## monoclinic La<sub>2</sub>AlSi (110) surface (#11), 10.0-Å-thick slab
HSE06 results
calculated bandgap energy: 0.00 eV

## hexagonal TaW<sub>2</sub>MoSe<sub>8</sub> (#187)
r²SCAN results
average DOS within approximately ±0.4 eV of the Fermi level: 0.204 states/eV per atom

## YCuMnGe2 (I-4m2), neutral Mn vacancy, 25-atom cell
r²SCAN results
average DOS within approximately ±0.4 eV of the Fermi level: 0.379 states/eV per atom
degree of spin polarisation around E<sub>F</sub>: -27.54 %
net spin magnetisation per cell: 15.28 μB
highest spin moment of any atom: 3.711 μB

## tetragonal Sr<sub>2</sub>GeO<sub>4</sub> (#139)
HSE06+BSE results
index of refraction n at a wavelength of 589 nm accounting for electron-hole attraction: 2.035

## tetragonal BaIn<sub>2</sub>Te<sub>4</sub> (100) surface (#97), 16.9-Å-thick slab
r²SCAN results
conduction band minimum below the vacuum level: 4.21 eV

## trigonal Ta<sub>2</sub>MoSe<sub>4</sub>Te<sub>2</sub> (#156), Cl at the Te position (site 2 of 2), 1 out of 8
r2SCAN+rVV10 results
a: 3.465 Å
unit cell dimension c: 20.34 Å
average of the 3 shortest interatomic distances from the doping site: 2.470 Å
atomic volume change ΔΩ/Ω<sub>0</sub>: -2.352 %

## cubic ZrAuCu<sub>4</sub> (#216), neutral Cu vacancy, 24-atom cell, chemical potentials of the pure elements
PBEsol results
E<sub>form</sub>: 1.08 eV

## trigonal Hf<sub>4</sub>Se<sub>7</sub>Te (#156), neutral Te self-interstitial, 36-atom cell, chemical potentials of the pure elements
optB88-vdW results
remark: doubtful: it includes the strain energy of another functional's geometry
E<sub>form</sub>: 2.74 eV

## monoclinic KLaTi<sub>2</sub>O<sub>6</sub> (#12), F at the O position (4-fold site), 1 out of 18
r²SCAN results
calculated largest spacing between adjacent energy levels near the Fermi level: 3.686 eV
calculated HOMO-LUMO energy gap ΔE<sub>HL</sub>: 0.378 eV

## monoclinic BaCu<sub>4</sub>P<sub>2</sub> (110) surface (#12), 11.4-Å-thick slab
LDA results
average DOS within approximately ±0.2 eV of the Fermi level: 0.319 states/eV per atom

## Mg2NiCu (Fm-3m)
WC results
average DOS within approximately ±0.4 eV of the Fermi level: 0.440 states/eV per atom

## MgBeSi2AsP3 (P1)
PET-OMAD-S (machine-learned potential) results
ΔH<sub>f</sub>: -0.32 eV atom⁻¹

## rhombohedral Cs<sub>4</sub>RbCuSb<sub>2</sub> (10-10) surface (#166), 9.1-Å-thick slab
HSE12 results
remark: doubtful: it includes the strain energy of another functional's geometry
surface formation energy: 0.21 J/m2

## rhombohedral Ta<sub>2</sub>Ti<sub>3</sub>C<sub>5</sub> (#166), Ge at the C position (next to 6 Ti), 1 out of 20
HSE06 results
average DOS within approximately ±0.4 eV of the Fermi level: 0.212 states/eV per atom

## orthorhombic CuSbSe (010) surface (#62), 6.1-Å-thick slab
MACE-MPA-0 (machine-learned potential) results
surface formation energy: 0.28 J/m2

## trigonal Ni<sub>6</sub>Cu<sub>3</sub>Sn<sub>2</sub>Sb (#164), Pd at the Ni position (next to 4 Cu, 1 Sb and 3 Sn), 1 out of 24
PBEsol results
substitution energy E<sub>sub</sub>: -0.27 eV

## gamma-MnSe (10-10) surface, 10.8-Å-thick slab
HSE06 results
remark: not the ground state
calculated bandgap energy: 1.98 eV
measured: MnSe (P63mc): band gap 3.5 eV (nanostructure, optical gap)

## orthorhombic Y<sub>7</sub>Au<sub>2</sub>Te<sub>2</sub> (#44), Cl at the Te position (8-fold site), 1 out of 6
r²SCAN results
average DOS within approximately ±0.4 eV of the Fermi level: 0.852 states/eV per atom

## trigonal NbW<sub>2</sub>AlN<sub>4</sub> (11-20) surface (#156), 4.5-Å-thick slab
r²SCAN results
surface formation energy: 1.54 J/m2

## triclinic HfSnPt<sub>2</sub>S<sub>8</sub> (#1), neutral interstitial Cu, 24-atom cell, chemical potentials of the pure elements
rVV10 results
E<sub>form</sub>: 0.49 eV

## LiZnCl3 (C2/m), sheet, 1 layer
optPBE-vdW results
VBM depth below vacuum: 8.08 eV

## hexagonal SrPtZn (11-20) surface (#194), 8.7-Å-thick slab
HSE06 results
remark: doubtful
average DOS within approximately ±0.2 eV of the Fermi level: 0.268 states/eV per atom

## rhombohedral MgCrF<sub>6</sub> (#148)
LDA+U results
highest spin moment of any atom: 1.938 μB

## Ni2AuCuSn4 (P-3m1), (10-10) surface, 7.0 Å film
GAM results
average DOS within approximately ±0.2 eV of the Fermi level: 0.615 states/eV per atom

## monoclinic B<sub>24</sub>AuSi<sub>7</sub> (#8), near pair
r²SCAN results
remark: doubtful: the moment doesn't fit the electron count, so bands are partly filled on this k-mesh
calculated largest spacing between adjacent energy levels near the Fermi level: 0.614 eV
calculated HOMO-LUMO energy gap ΔE<sub>HL</sub>: 0.000 eV

## monoclinic In<sub>3</sub>AlAsSb<sub>3</sub> (#5), neutral Al-on-As antisite, 48-atom cell, chemical potentials of the pure elements
rev-vdW-DF2 results
remark: doubtful: it includes the strain energy of another functional's geometry
E<sub>form</sub>: 1.74 eV

## orthorhombic NiO<sub>2</sub>F (#20)
PBEsol results
average DOS within approximately ±0.2 eV of the Fermi level: 0.561 states/eV per atom
arithmetic mean of the Voigt and Reuss shear moduli: 44.94 GPa
E<sub>Hill</sub>: 117.2 GPa
polycrystalline Poisson's ratio ν (Hill average): 0.304
longitudinal sound velocity v<sub>l</sub> (polycrystalline): 5.729 km/s
polycrystalline transverse sound velocity: 3.039 km/s

## monoclinic CuMnSeTe (#8), neutral Se-on-Te antisite, cell size N<sub>atoms</sub> = 32
PBEsol+DMFT results
maximum dynamically screened moment of a d shell in the paramagnetic state: 4.339 μB
max. d-shell μ<sub>inst</sub>: 4.399 μB

## IrCuZnGa, (100)-cut slab, roughly 10 angstroms thick
HSEsol results
calculated bandgap energy: 0.00 eV

## cubic Mg<sub>2</sub>RuH<sub>6</sub> (111) surface (#225), 15.2-Å-thick slab
HSE12 results
conduction band minimum below the vacuum level: 1.49 eV

## monoclinic Y<sub>3</sub>Pd<sub>4</sub>Ga<sub>4</sub> (#12), neutral Pd vacancy (6-fold site), cell size N<sub>atoms</sub> = 33
r²SCAN results
remark: doubtful: the average over energy may be far from the value at the Fermi level itself, and can even change the other way
average DOS within approximately ±0.4 eV of the Fermi level: 0.533 states/eV per atom

## SrHfIr2Al (I-4m2), neutral missing Hf atom, periodic cell with 25 atoms
HSE06 results
average DOS within approximately ±0.4 eV of the Fermi level: 0.374 states/eV per atom